Simulation summary

optB86b-vdW run on CrVO4-type InPO4 [Cmcm] finished: formation energy per atom = -2.12 eV atom⁻¹
DFT (r2SCAN) run on NaIrSi [P213] finished: volume per atom = 21.0 Å³/atom
r2SCAN+D4 run on AuHS [C2/m] finished: ρ_calc = 6.77 g cm⁻³, decomposition energy ΔEd (compound minus competing phases) = 26 meV atom⁻¹
r2SCAN+rVV10 run on SnICl [Pca2_1] finished: static εr = 28.7
DFT (r2SCAN) run on YbNiH3 [Pm-3m] finished: Drude plasma frequency calculated with r2SCAN = 4.01 eV, phonon-limited electrical resistivity at 77 K from the Ziman formula = 0.49 μΩ cm, phonon-limited temperature coefficient of resistivity α (r2SCAN, 300 K) = 0.67 % per K, electron transport lifetime τtr at 300 K (Drude model, r2SCAN) = 56.6 fs, r2SCAN electrical resistivity anisotropy ratio (max/min) = 1, electrical resistivity due to phonon scattering at 300 K in the direction of highest conductivity, calculated with r²SCAN = 5.38 μΩ cm
r2SCAN with the coupling to phonons run on Sr4NiPdCu2 [P-6m2] finished: electronic heat capacity coefficient γel (r2SCAN functional) = 15.20 mJ/(mol K²)
DFT (r2SCAN) run on TlLuF6 [R-3] finished: volume per atom = 17.1 Å³/atom
DFT (PBEsol) run on NaMo2S4 [C2/m], wavelength: 633, thickness: 10 finished: volume-normalized absorption cross-section of a small spherical particle in water, averaged over λ = 400–700 nm = 5.4 μm² per μm³, volume-normalized absorption cross-section of a small spherical particle in water, averaged over λ = 700–1350 nm = 3.5 μm² per μm³, mean interband contribution to Im ε between 800 and 2500 nm = 5.2
phonons alone in r2SCAN, at 300 K run on Th2PPo [R-3m] finished: electron λ_mfp (300 K, r2SCAN) = 5.4 nm
DFT (r2SCAN) run on CaZn5 [P6/mmm] finished: Drude plasma frequency calculated with r2SCAN = 6.30 eV, line resistivity at 8 nm linewidth and 300 K (square cross-section, r2SCAN) = 17.4 μΩ cm, phonon-limited resistivity at 77 K from the Ziman formula (r2SCAN) = 2.24 μΩ cm, phonon-limited temperature coefficient of resistivity α (r2SCAN, 300 K) = 0.35 % per K, electron transport lifetime τtr at 300 K (Drude model, r2SCAN) = 10.1 fs, ratio of the largest to the smallest principal resistivity = 1.52
PBEsol, harmonic run on IrSbS [Pca2_1], element: Sb finished: minimum PBEsol ω_opt at Γ (< 0 if imaginary) = 107 cm^-1, highest Γ-point phonon frequency without LO-TO splitting (PBEsol) = 361 cm^-1, lowest cell-doubling zone-boundary phonon frequency from PBEsol (imaginary frequencies given as negative) = 69 cm^-1, PBEsol frequency of the most unstable phonon mode (negative, or 0 if no mode is unstable) = 0 cm^-1, PBEsol highest phonon frequency ω_max = 362 cm^-1, centroid of the PBEsol phonon density of states = 214 cm^-1
anisotropic Eliashberg theory in r2SCAN run on LaPt [Cmcm] finished: r2SCAN superconducting critical temperature from the anisotropic Eliashberg equations = 0.4 K
r2SCAN+rVV10 run on Au3Si3P5 [Cm] finished: computed Eg = 1.00 eV
r2SCAN+rVV10 run on S3O8 [P1] finished: ρ_calc = 2.37 g cm⁻³, cohesion energy = 4.01 eV atom⁻¹
rev-vdW-DF2 run on HfTe3 [Cmcm] finished: formation energy per atom = -0.43 eV atom⁻¹
vdW-DF-cx run on rhombohedral GeSe finished: ρ_calc = 5.64 g cm⁻³, decomposition energy ΔEd (compound minus competing phases) = -98 meV atom⁻¹ [experimental value: GeSe (Pnma): density 5.6 g/cm³]
DFT (r2SCAN) run on RhIrO4 [Cmmm], interstitial Li finished: binding energy of a single interstitial Li atom = 1.96 eV, single-Li insertion potential = 1.96 V, partial atomic volume of a single added Li atom = 5.6 Å³, M_tot(host cell + one Li atom) − M_tot(host cell) = 0.87 μB
r2SCAN+rVV10 run on rock-salt NbC [Fm-3m] finished: volume per atom = 11.2 Å³/atom [experimental value: volume 11.16 Å³/atom (diffraction)]
DFT (r2SCAN) run on VB2PO8 [P-4] finished: formation energy per atom = -2.47 eV atom⁻¹
DFT (r2SCAN) run on YRu2B2 [Fddd] finished: formation energy per atom = -0.62 eV atom⁻¹
r2SCAN+rVV10 run on CuHgSeI [Pna2_1] finished: electron band mass = 0.23 m_e
DFT (r2SCAN) run on Sr2NBr [R-3m] finished: computed Eg = 2.28 eV
DFT (r2SCAN) run on Sc2InZrN2 [P6_3/mmc] finished: net spin moment = 0.00 μ_B/atom
DFT (r2SCAN) run on ScRe2 [P6_3/mmc] finished: formation energy per atom = -0.38 eV atom⁻¹
DFT (r2SCAN) run on double perovskite LiSr2ReO6 [I4/m] (remark: without LO-TO splitting) finished: highest Γ-point phonon frequency = 836 cm^-1
r2SCAN+rVV10 run on AlTeBr [Pca21] finished: computed Eg = 3.37 eV
DFT (r2SCAN) run on MgRh6B4 [P-6m2] finished: net spin moment = 0.00 μ_B/atom
DFT (r2SCAN) run on LiMgCd2 [I4/mmm] finished: volume per atom = 19.6 Å³/atom
hybrid DFT (HSE06) run on NaBeH3 [R-3c] finished: volume per atom = 11.9 Å³/atom
r2SCAN+rVV10 run on AgSc2O4H [R-3m] finished: formation energy per atom = -2.66 eV atom⁻¹
DFT (PBE) run on ThSnB [P6_3/mmc] finished: net spin moment = 0.00 μ_B/atom
DFT (r2SCAN) run on Cs2BeTiO4 [F-43m] finished: computed minimum vertical gap between the valence and conduction bands = 5.05 eV